First-principles data

r²SCAN predicts that Ca2Au7Sn (space group P-4m2, #115) has an enthalpy of formation of -0.48 eV atom⁻¹.
r²SCAN gives RhIr3 (space group Cmmm, #65) an enthalpy of formation of -0.02 eV atom⁻¹.
r²SCAN gives LaNi4Al (space group Cmmm, #65) an enthalpy of formation of -0.42 eV atom⁻¹. When LaNi4Al (alloy, P6/mmm) is measured, the formation enthalpy is -283.2 kJ/mol, or -0.4892 eV/atom (298.15 K, solution calorimetry in HCl).
r2SCAN+rVV10 predicts that NaPmIn2I6 (space group R3, #146) has an enthalpy of formation of -1.11 eV atom⁻¹.